Computed values

| compound | space group | case | functional | remark | result | experiment |
|---|---|---|---|---|---|---|
| AgZn$_3$ | P6$_3$/mmc | - | PET-OMAD, Reuss's bound at 300 K (on a structure that the potential relaxed and DFT didn't) | - | bulk modulus in the Reuss approximation at 300 K computed with a machine-learned force field 92 GPa | - |
| potassium magnesium vanadate (KMgVO$_4$) | Cmcm | - | r2SCAN | - | net magnetic moment μ 0.00 Bohr magnetons per atom | - |
| Bi2S2IBr | Pmc21 | - | rev-vdW-DF2 | - | volume 29.1 Å³/atom | - |
| LaCuBi$_2$ | P4/nmm | - | r²SCAN+rVV10 | - | current spin polarisation (positive for majority spin) 0.0 %; v$_F$ (rms) 9.55 10⁵ m/s; smallest principal value of the plasma frequency tensor 2.17 eV; bulk resistivity times mean free path, ρ$_{0λ}$ 21.0 10⁻¹⁶ Ω m²; ρλ along the best axis 15.7 10⁻¹⁶ Ω m²; resistivity times electron mean free path along the axis where the product is largest 65.4 10⁻¹⁶ Ω m² | - |
| SnTaS2 | P63/mmc | - | PBEsol | - | volume 20.4 Å³/atom | volume = 20.49 Å³/atom (diffraction) |
| WAl$_{12}$ | Im$\bar{3}$ | - | r2SCAN | - | current spin polarisation (positive for majority spin) 0.0 %; smallest principal value of the plasma frequency tensor 3.57 eV; largest principal value of the plasma frequency tensor 3.57 eV; bulk resistivity times mean free path, ρ$_{0λ}$ 23.5 10⁻¹⁶ Ω m²; ρλ along the best axis 23.5 10⁻¹⁶ Ω m²; resistivity times electron mean free path along the axis where the product is largest 23.5 10⁻¹⁶ Ω m² | - |
| SrLu$_2$O(BO$_3$)$_2$ | Pnma | - | r2SCAN | - | static dielectric constant 9.9 | - |
| K3VO4 | I-42m | - | r2SCAN | - | ρ 2.40 g/cm3; decomposition energy ΔE$_d$ (compound minus competing phases) 71 meV atom⁻¹; cohesive energy 4.62 eV/atom | - |
| GePoO$_4$ | I4$_1$/a | - | r2SCAN | without LO-TO splitting | highest Γ-point phonon frequency 760 1/cm | - |
| KCuMnSe$_2$ | I$\bar{4}$m2 | - | r²SCAN+rVV10 | or more | m$_h$* along the heaviest direction 50 m0 | - |
| Mg$_2$Ni$_3$Si Laves phase | - | - | r2SCAN | - | resistivity ρ at 300 K 13.2 μΩ·cm | - |
| NaWO$_3$(OH)·H$_2$O | P2$_1$ | - | r²SCAN+rVV10 | - | calculated band gap 3.07 eV | - |
| BaPb$_2$O$_3$ | R$\bar{3}$m | - | r2SCAN | - | E$_f$ -1.63 eV/atom | - |
| PbGe$_2$S$_3$ | Cmc2$_1$ | - | HSE06 | - | calculated minimum direct band gap 1.40 eV | - |
| RaCaPb2F8 | I-4m2, No. 119 | - | r2SCAN | - | static dielectric constant 23.4 | - |
| CaLaIn$_2$ | I4/mmm | - | r2SCAN | - | volume 29.6 Å³/atom | - |
| Li$_5$NBr$_2$ | P4/mmm | - | r²SCAN+rVV10 | - | ρ 2.18 g/cm3; decomposition energy ΔE$_d$ (compound minus competing phases) 149 meV atom⁻¹; cohesive energy 2.95 eV/atom | - |
| Na2Sb(AsF6)F6 | P312 | - | r2SCAN | - | static dielectric constant 3.9 | - |
| KNaSe | Pnma | - | r²SCAN+rVV10 | - | ρ 2.85 g/cm3; decomposition energy ΔE$_d$ (compound minus competing phases) -44 meV atom⁻¹; cohesive energy 2.90 eV/atom | - |
| zinc cyanamide (ZnCN$_2$) | I$\bar{4}$m2 | temperature: 300 | Boltzmann equation in PET-MAD (on a structure that the potential relaxed and DFT didn't) | - | average κ$_L$ at 300 K (MLIP, BTE) 7.60 W m⁻¹ K⁻¹; MLIP-BTE lattice thermal conductivity κ$_L$ in the best-conducting direction at 300 K 8.60 W m⁻¹ K⁻¹; κ$_L$ along the lowest-κ direction at 300 K (MLIP, BTE) 5.50 W m⁻¹ K⁻¹; anisotropy factor κ$_{lat}$(max)/κ$_{lat}$(min) at T = 300 K from the BTE with MLIP force constants 1.58; isotopically pure mean κ$_L$ at 300 K (MLIP, BTE) 7.70 W m⁻¹ K⁻¹; mean ratio of phonon linewidth to phonon frequency at 300 K from the Boltzmann equation with MLIP force constants 4.1 % | - |
| AgAs6PSe2 | R-3m | - | a learned potential, on a structure that the potential relaxed and DFT didn't | - | volume after relaxation with a machine-learning interatomic potential instead of DFT 19.35 Å³/atom; MLIP formation energy (MLIP-relaxed structure, no DFT relaxation) 0.088 eV/atom; MLIP energy above competing phases (MLIP-relaxed structure, no DFT relaxation) 149 meV atom⁻¹ | - |
| tantalum pentoxide (Ta$_2$O$_5$) | I$\bar{4}$ | - | PBEsol | - | ρ 7.67 g/cm3 | Ta2O5 (phase not stated): density = 8.2 g/cm³ (printed as specific gravity) |
| Mn2Ga2S5 | P-3m1 | - | r²SCAN+rVV10 | - | ρ 3.83 g/cm3; decomposition energy ΔE$_d$ (compound minus competing phases) 14 meV atom⁻¹; cohesive energy 4.10 eV/atom | density = 3.73 g/cm³ (trigonal) |
| bromide of Millon's base (Hg$_2$NBr) | - | - | r²SCAN+rVV10 | - | static dielectric constant 15.6 | - |
| LiBa$_2$AgO$_4$ | I4/mmm | - | r²SCAN+rVV10 | - | calculated minimum direct band gap 1.25 eV | - |
| potassium tetraborate (K$_2$B$_4$O$_7$) | P$\bar{1}$ | - | r²SCAN+rVV10 | - | net magnetic moment μ 0.00 Bohr magnetons per atom | - |
| La3Sn | Pm-3m | element: La | PBE | - | V$_{zz}$(La) 12.40 10²¹ V/m²; lanthanum quadrupole asymmetry parameter 0.00; ¹³⁹La QCC 61.75 MHz; ¹³⁹La ν$_{NQR}$ (highest transition) 13.23 MHz | - |
| NaBa3Ge4 | Pmm2 | - | r2SCAN | - | net magnetic moment μ 0.00 Bohr magnetons per atom | - |
| Li$_2$Cd$_2$Zn | R$\bar{3}$m | wavelength: 250, thickness: 10 | PBEsol | - | minimum plasma energy over polarizations 6.25 eV; median-to-maximum ratio of the plasma frequencies along the three principal axes 1; power reflection coefficient at 250 nm 73 %; negative of the ratio of the real to the imaginary part of the permittivity at 250 nm 2.20; CIELAB L* 81; a* (redness/greenness) 3 | - |
| cesium dichloroiodide (CsICl$_2$) | R$\bar{3}$m | - | r²SCAN+rVV10 | - | pressure coefficient of the mean refractive index 49.10 10⁻³ per GPa; maximum stress-optic constant C 33.3 per TPa; maximum acousto-optic figure of merit M$_2$ for longitudinal waves 71.12 10⁻¹⁵ s³/kg; Brillouin figure (n⁷p²/ρv)_max 925.4 10⁻⁹ m² s/kg | - |
| Lu$_2$CBr$_2$ | R$\bar{3}$m | - | r²SCAN+rVV10, averaged at 300 K | - | avg. m$_h$* 1.56 m0 | - |
| NiAs-type PtSb | P6$_3$/mmc | - | r2SCAN | - | solar absorptivity of a planar surface 29 %; negative of the ratio of the real to the imaginary part of the permittivity at 633 nm 0.79; power reflection coefficient at 633 nm 70 %; T$_{vis}$ (daylight, 10 nm thick film) 25 % | - |